GW (G₀W₀@LDA) gives hexagonal BN (-3% uniaxial deformation along [1-100]) (remark: doubtful: the cell may not be fully relaxed) a calculated minimum vertical band gap of 5.041 eV. Experiment gives BN (hexagonal (layered), P63/mmc) a smallest direct gap of 6.42 eV (film, 300 K, photocurrent excitation spectroscopy).

GW (G₀W₀@PBE) predicts that cubic perovskite ZrBaO3 has a calculated minimum vertical band gap of 4.891 eV. As measured, it has a smallest direct gap of 4.89 eV (cubic perovskite, UV-visible transmittance).

DFT-PBE predicts that VHfSi4 [Amm2] (P = 5 GPa) has a maximum distance from V to its first-shell neighbors of 2.687 Å and a volume strain ε_V of -3.442 %.

rigid-ion Morse (force field) predicts that Al2O3 [R3m] (+2.4% uniaxial deformation along [0001]) (remark: without LO-TO splitting) has a highest-frequency Γ mode without LO–TO splitting of 874 cm-1. Experimentally, unstrained Al2O3 (corundum, R-3c) has a highest zone-centre phonon of 751 cm⁻¹ (ceramic, Raman backscattering).

rigid-ion Morse (force field) predicts that GeSi2O6 [C2] (-2% isotropic strain within the (001) plane) has a strain energy of 2.644 meV/atom and a mean in-plane stress (negative in compression) of -1.587 GPa.

PET-OMAD-S (machine-learned potential) predicts that Si5Ge4Sn [R3m] has a K_0 of 71 GPa.

DFT-PBE predicts that Pb2Ba8AsP [Amm2] has a ΔE_f of -0.58 eV/atom.

DFT-PBEsol predicts that In2BAlN4 [I-4] (+1% isotropic strain within the (001) plane) has a calculated bandgap energy of 1.37 eV.

MACE-MPA-0 (machine-learned potential) predicts that InCuSSe [Pmm2] (-2.25% strain along the [100] axis, no transverse cell relaxation) has a strain energy of 3.518 meV/atom and a uniaxial stress (+ tensile, − compressive) of -2.155 GPa.

optB88-vdW predicts that TaBiBr [R3m] (at 1 GPa) has an electronic density of states near the Fermi level (within about 0.2 eV) of 0.664 states/eV per atom.

DFT-PBE gives ordered Cs0.5Rb0.5H [R-3m] a ΔE_f of -0.16 eV/atom.

DFT-PBE predicts that orthorhombic PtSi [Pnma] (-3.6% biaxial strain in the (001) plane, other dimensions held) (remark: doubtful: the k-mesh, or the interpolation on it, may be too coarse) has an electronic density of states near the Fermi level (within about 0.2 eV) of 0.218 states/eV per atom.